DFT (PBEsol) gives Cs₂Rh₂NiS₄ (Cmme) an E_f of -0.76 eV/atom.
PET-MAD-S 1.6 (machine-learned potential) gives HfWZr2C4 (R-3m) an E_f of -0.80 eV/atom.
DFT (r2SCAN) gives Ru2Co3Ag3 (Pmm2) (remark: doubtful: it includes the strain energy of another functional's geometry) an E_f of 0.46 eV/atom.
RPA@r2SCAN gives TiAu₂ (P6/mmm) (remark: doubtful: it includes the strain energy of another functional's geometry) an E_f of -0.27 eV/atom.
r2SCAN+rVV10 gives HfSn3S4Se4 (Pm) an E_f of -0.77 eV/atom.
DFT (PBEsol) gives Pb₅CdSeTe₅ (P3m1) an E_f of -0.37 eV/atom.
Experiment gives Pt2Al (Pmma) a formation enthalpy of -264 kJ/mol (quoted from the de Boer 1988 and Pretorius 1991 compilations). hybrid DFT (HSE06) predicts that Pt₂Al (P6₃/mmc) has an E_f of -0.98 eV/atom.
When HgO (montroydite (red, orthorhombic), Pnma) is measured, the formation enthalpy is -90.83 kJ/mol (298.15 K). hybrid DFT (HSE06) predicts that HgO (P6₃mc) (remark: doubtful: it includes the strain energy of another functional's geometry) has an E_f of -0.13 eV/atom.
DFT (r2SCAN) gives Ni₂AuIn₂ (P3m1) (remark: doubtful: it includes the strain energy of another functional's geometry) an E_f of -0.17 eV/atom.
DFT (r2SCAN) predicts that Sr₂RuAlO₆ (Fm3̄m) (remark: not the ground state) has an E_f of -2.65 eV/atom.
mBEEF predicts that MgZnSn2P4O16 (C2/m) (remark: doubtful: it includes the strain energy of another functional's geometry) has an E_f of -2.38 eV/atom.
DFT (r2SCAN) gives Pb₂I₃Br (P3̄m1) an E_f of -0.75 eV/atom.
DFT (r2SCAN) predicts that CO₂-III (remark: doubtful: it includes the strain energy of another functional's geometry) has an E_f of -1.35 eV/atom.
r2SCAN+D3(BJ) predicts that Zr2NbSe2Te4 (P3m1) has an E_f of -1.03 eV/atom.
DFT (r2SCAN) gives SrLaNaSTe₂ (Cmcm) an E_f of -1.80 eV/atom.
MACE-MPA-0 (machine-learned potential) predicts that BaCuTeO₆ (P3̄1m) has an E_f of -1.24 eV/atom.
MACE-MPA-0 (machine-learned potential) gives Mg₂Mn₃S₂Te₃ (R3m) an E_f of -0.58 eV/atom.
DFT (PBEsol) gives Ag₂SnSbS₄ (P2/m) an E_f of -0.26 eV/atom.
DFT (PBEsol) predicts that Sr₃WO₆ (C2/m) has an E_f of -2.82 eV/atom.
DFT (PBEsol) predicts that IrPtGe₂Si₂ (R3̄m) has an E_f of -0.40 eV/atom.
DFT (PBEsol) gives Cs₂AlGaS₄ (C2) an E_f of -1.20 eV/atom.
WC predicts that In₄GaP₅ (I4̄) (remark: doubtful: it includes the strain energy of another functional's geometry) has an E_f of -0.24 eV/atom.
DFT (r2SCAN) gives MgZn₄S₃Se₂ (R3m) an E_f of -1.06 eV/atom.
rev-vdW-DF2 predicts that As₃Se₃O₂ (I4/mmm) has an E_f of -0.38 eV/atom.